First-principles data

formula  symmetry  system  method  remark  highest phonon wavenumber at q = 0 (without LO–TO splitting) [cm^-1]  measured
tetragonal Mo2RuNi  P4/mmm  -  DFT-PBEsol  without LO-TO splitting  240  -
orthorhombic RbCsAuBi  Ama2  -  DFT (r2SCAN)  without LO-TO splitting  146  -
AgTaCl6  R-3  at 1 GPa  hybrid DFT (HSE06)  without LO-TO splitting  386  -
rhombohedral TiSiC2  R3m  -  WC  without LO-TO splitting  750  -
half-Heusler HfPdSn  F-43m  -  HSE12s  without LO-TO splitting  193  -
monoclinic WInO4  P21/c  -  SevenNet-0 (machine-learned potential)  without LO-TO splitting  712  -
sinoite (disilicon dinitride oxide)  -  +2.25% shear strain between [001] and [100]  DFT-PBEsol  without LO-TO splitting  1053  -
HfSeH2  R-3m  -3% biaxial strain in the (0001) plane  rVV10  without LO-TO splitting  1446  -
K2NiF4-type dibarium stannate  -  -1.6% biaxial strain in the (001) plane  DFT-PBEsol  without LO-TO splitting  663  -
triclinic Ag2TaAsO6  P-1  on the lattice of Ag2VAsO6  DFT-PBEsol  without LO-TO splitting  923  -
wurtzite indium(III) arsenide  -  -0.8% uniaxial strain along [0001]  rev-vdW-DF2  without LO-TO splitting  208  InAs (P63mc): highest zone-centre phonon 217.2 cm⁻¹ (nanostructure, 78 K, Raman scattering)
trigonal Co2Zn2Ge  P-3m1  -  PET-OMat-S (machine-learned potential)  without LO-TO splitting  275  -
cubic PbTiO3 (lead titanium oxide)  Pm-3m  on the lattice of PbWO3  hybrid DFT (HSE06)  without LO-TO splitting  449  unstrained PbTiO3 (tetragonal, P4mm): highest zone-centre phonon 794 cm⁻¹ (single crystal, A1(LO3) mode, Raman)
rhombohedral CdGa4Sb4Se  R3m  -  DFT (r2SCAN)  without LO-TO splitting  242  -
trigonal Pb2ZnI6  P-31m  on the lattice of Pb2CdI6  PET-OMAD-S+D3(BJ) (machine-learned potential)  without LO-TO splitting  128  -
pyrite-type platinum diantimonide  -  -  SevenNet-0 (machine-learned potential)  without LO-TO splitting  161  highest zone-centre phonon 202 cm⁻¹ (single crystal, 295 K, far-infrared reflectivity)
Cs2O8IBr  I-4m2  +1.5% biaxial strain in the (001) plane  DFT (r2SCAN)  without LO-TO splitting  889  -
cubic KNa2Sb  Fm-3m  -0.8% biaxial strain in the (001) plane  DFT-PBEsol  without LO-TO splitting  149  -
tetragonal Li2CdSiSe4  I-42m  -  DFT (r2SCAN)  without LO-TO splitting  439  -
post-perovskite calcium tin oxide  -  -  PET-OMAD-S (machine-learned potential)  without LO-TO splitting  656  -
monoclinic LiHF  C2/m  -  PBEsol+D4  without LO-TO splitting  4116  -
monoclinic YAl2GaN4  Pm  -  SevenNet-0 (machine-learned potential)  without LO-TO splitting  686  -
tetragonal HfTaNbRu3  P4mm  -  MACE-MPA-0 (machine-learned potential)  without LO-TO splitting  177  -
In5P2As3  I-4m2  -  PET-OMat-S (machine-learned potential)  without LO-TO splitting  295  -
tetragonal PdAuIn2  P4/mmm  at 15 GPa  DFT-PBEsol  without LO-TO splitting  185  -
tetragonal Pd2Cu2Zn  I4/mmm  on the lattice of Pd2Au2Zn  PET-OMat-S (machine-learned potential)  without LO-TO splitting  140  -
orthorhombic Sr2CuZn  Amm2  -  PET-MAD-S 1.6 (machine-learned potential)  without LO-TO splitting  162  -
cubic CaMg  Pm-3m  -  DFT (r2SCAN)  without LO-TO splitting  209  -
cubic InScCu4  F-43m  -  hybrid DFT (HSE06)  without LO-TO splitting  293  -
cubic PdCu7  Fm-3m  -  GFN1-xTB (tight binding)  without LO-TO splitting  177  -
trigonal Nb2Ru  P-3m1  -  optB88-vdW  without LO-TO splitting  241  -
cubic Cs2SCl6  Fm-3m  -  DFT-PBEsol  without LO-TO splitting  345  -